DFT results

Formula  Space group  System  Theory  Remark  Result  measured
S<sub>4</sub>Sb<sub>6</sub>Te<sub>5</sub>  Cm, No. 8  sheet, 1 ML  HSE06+D3(BJ)  -  electron effective mass 0.17 electron masses  -
L12 Co<sub>3</sub>Ta  -  Co-site Cu (Cu<sub>Co</sub>), 1 in every 24 substituted  DFT-LDA  doubtful: it includes the strain energy of another functional's geometry  substitution energy 0.62 eV  -
Ba<sub>2</sub>AgSi (barium silver silicide)  R3m, No. 160  -  r2SCAN meta-GGA  -  formation energy -0.36 eV per atom  -
Cu<sub>2</sub>ZrTe<sub>3</sub> (copper zirconium telluride)  C2/m, No. 12  (001) surface, 14.3 Å thin film  DFT-LDA  -  calculated band gap 0.00 eV  -
GeN<sub>2</sub>Sr<sub>6</sub>  C2/m, No. 12  -  r2SCAN meta-GGA  -  shortest distance between two atoms 2.529 Å  -
Sc-Au-Ag compound Sc<sub>6</sub>Au<sub>5</sub>Ag  -  (010) film, thickness ≈ 7 Å, indexed as {110} in the underlying cubic cell, Pd substituted for the outermost Au  HSE06 hybrid DFT  doubtful  density of states within about 0.2 eV of the Fermi level 0.431 states/eV per atom  -
BaSr<sub>3</sub>S<sub>4</sub> (barium strontium sulfide)  Cmmm, No. 65  -  HSE06 hybrid DFT  -  calculated widest gap near the Fermi level 3.330 eV; calculated gap between filled and empty levels 3.330 eV  -
Mg-Sc-Hf compound Mg<sub>2</sub>Sc<sub>3</sub>Hf  P4/mmm, No. 123  neutral Mg vacancy defect (Vac<sub>Mg</sub>), 24-site supercell, all Δμ = 0 relative to the elemental phases  rev-vdW-DF2  doubtful: it includes the strain energy of another functional's geometry  formation energy 1.82 eV  -
BrClP<sub>2</sub>Zn<sub>4</sub>  I-4, No. 82  -  r2SCAN meta-GGA  -  shear modulus (Hill average) 17.33 GPa; Young's modulus (Hill average) 46.47 GPa; highest zone-centre vibration of the computed cell 421.1 cm⁻¹; energy of mixing from Zn2PBr and Zn2PCl in the I-42d structure 2.972 meV/atom; Poisson's ratio (Hill average) 0.341; longitudinal speed of sound in a polycrystal 4.217 km/s  -
SrAuP  Cmc21  (010) surface, 11.5 Å film  HSE06 hybrid DFT  -  electron affinity 3.68 eV  -
Nb-Ru-Ni-Al compound NbRuNiAl  F-43m, No. 216  (110) surface, 10.7 Å thin film  HISS  doubtful: it includes the strain energy of another functional's geometry  surface energy 2.15 J/m²  -
Ca-Ag-Zn compound Ca<sub>3</sub>Ag<sub>7</sub>Zn<sub>2</sub>  C2/m, No. 12  neutral Ag antisite on the Ca site (Ag<sub>Ca</sub>) (20-fold site), 36-site supercell, all Δμ = 0 relative to the elemental phases  HSE06 hybrid DFT  doubtful: it includes the strain energy of another functional's geometry  formation energy 1.04 eV  -
Mg-Ta-Pd compound MgTa<sub>2</sub>Pd<sub>9</sub>  P4/mmm, No. 123  neutral Ta antisite on the Pd site (Ta<sub>Pd</sub>) (site 3 of 4), 24-site supercell, all Δμ = 0 relative to the elemental phases  r²SCAN+D3(BJ)  -  formation energy 1.18 eV  -
TiAu4Zn3  P4/mmm  Ni substituting for Au, 1 in 16  HSE06 hybrid DFT  -  substitution energy 0.17 eV  -
SeTeZn<sub>2</sub>  P3m1, No. 156  Te-site Sb (Sb<sub>Te</sub>) (site 3 of 4), 1 in every 12 substituted  r2SCAN meta-GGA  -  lattice constant a 4.150 Å; lattice constant c 27.42 Å; mean distance from the doped site to its 4 nearest neighbours 2.560 Å; change in volume per atom -0.240 %  -
Ni<sub>15</sub>Sn<sub>4</sub>Sb (nickel tin antimonide)  P4/mmm, No. 123  Sn-site Bi (Bi<sub>Sn</sub>) (site 1 of 2), dopant: Bi, 25%  HSE06 hybrid DFT  doubtful: the average over energy may be far from the value at the Fermi level itself, and can even change the other way  density of states within about 0.4 eV of the Fermi level 0.347 states/eV per atom  -
Y<sub>3</sub>GaSe<sub>2</sub> (yttrium gallium selenide)  Immm, No. 71  (010) surface, 8.6 Å thin film  HSE06 hybrid DFT  doubtful: it includes the strain energy of another functional's geometry  surface energy 0.72 J/m²  -
Cl<sub>4</sub>H<sub>2</sub>O<sub>2</sub>Rb<sub>2</sub>Se  Cmc2<sub>1</sub>, No. 36  O-site F (F<sub>O</sub>) (3-fold site), 1 in every 8 substituted  r²SCANh  -  calculated widest gap near the Fermi level 2.188 eV; calculated gap between filled and empty levels 2.188 eV; net spin moment of the cell 1 μB; largest spin moment on one atom 0.461 μB  -
GeSiSn<sub>2</sub>  P2<sub>1</sub>/m, No. 11  (010) surface, H-terminated 6.4 Å slab  DFT-LDA  doubtful: it includes the strain energy of another functional's geometry  surface energy relative to the bulk and H2 molecules 0.323 J/m²  -
Ta-Co compound Ta<sub>2</sub>Co  I4/mcm, No. 140  -  TM  -  density of states within about 0.4 eV of the Fermi level 0.919 states/eV per atom  -
Y<sub>5</sub>CuTe<sub>4</sub> (yttrium copper telluride)  I4/m, No. 87  (110) surface, 20.1 Å thin film  r2SCAN meta-GGA  -  mean distance to the nearest neighbour 2.893 Å; distance between the film's outermost nuclei 19.33 Å; shortest distance between two atoms 2.629 Å  -
LuO<sub>4</sub>Sb  P4/nbm, No. 125  -  DFT (PBEsol)  -  volume 11.9 Å³ per atom  -
chalcopyrite silver selenogallate  -  -  r2SCAN meta-GGA  -  shear modulus (Hill average) 17.64 GPa; Young's modulus (Hill average) 48.08 GPa; elastic constant C11 77.69 GPa; elastic constant C12 49.91 GPa; elastic constant C13 50.50 GPa; elastic constant C33 68.00 GPa  C11 80.1 GPa (inelastic neutron scattering), C12 51.6 GPa (inelastic neutron scattering), C13 52.6 GPa (inelastic neutron scattering), C33 70.7 GPa (inelastic neutron scattering)
Co-Cu compound Co<sub>2</sub>Cu<sub>5</sub>  C2/m, No. 12  (100) surface, 8.2 Å thin film  DFT-LDA  -  magnetic moment 0.44 μB per atom  -
Ge<sub>5</sub>MoSi<sub>5</sub>W<sub>4</sub>  Cm, No. 8  neutral Si vacancy defect (Vac<sub>Si</sub>) (site 3 of 5), 30-atom host supercell  rev-vdW-DF2  -  density of states within about 0.4 eV of the Fermi level 0.337 states/eV per atom  -
TiMo<sub>6</sub>CrN<sub>8</sub> (titanium molybdenum chromium nitride)  P-1, No. 2  neutral Mo vacancy defect (Vac<sub>Mo</sub>) (site 1 of 3), 32-site supercell, all Δμ = 0 relative to the elemental phases  r2SCAN meta-GGA  -  formation energy 0.94 eV  -
Ca2Ir2Ga  Immm  (100) surface, 8.0 Å film  DFT (PBEsol)  -  work function 3.35 eV  -
CaAgAuSiS4  C2  -  mBJ  -  onset of strong absorption (10 per μm) 3.440 eV; reflectance at 589 nm 17.67 %; refractive index at 589 nm 2.450; extinction coefficient at 589 nm 0.008; refractive index at 193 nm 2.290; extinction coefficient at 193 nm 1.479  -
YMnPdSi<sub>2</sub> (yttrium manganese palladium silicide)  -  (100) film, t ≈ 8 Å, outermost Mn atoms replaced with Cu  DFT (PBEsol)  -  mean distance to the nearest neighbour 2.471 Å; height between the outermost atoms 6.307 Å; distance from a replaced site to the nearest atom of the rest of the film 2.287 Å  -
In7GaTe3Se5  P3m1  As substituting for Se (site 2 of 5), 1 in 15  r²SCAN+rVV10  doubtful: the moment doesn't fit the electron count, so bands are partly filled on this k-mesh  net spin moment of the cell 0.556 μB; largest spin moment on one atom 0.114 μB  -
Sr<sub>2</sub>Sb (strontium antimonide)  I4/mmm, No. 139  (100) surface, 4.9 Å thin film  r2SCAN meta-GGA  -  electron affinity 2.08 eV  -
NbTi<sub>3</sub>O<sub>8</sub> (niobium titanium oxide)  C2/m, No. 12  neutral O vacancy defect (Vac<sub>O</sub>) (site 2 of 3), 36-atom host supercell  r2SCAN meta-GGA  doubtful: the average over energy may be far from the value at the Fermi level itself, and can even change the other way  density of states within about 0.4 eV of the Fermi level 0.513 states/eV per atom  -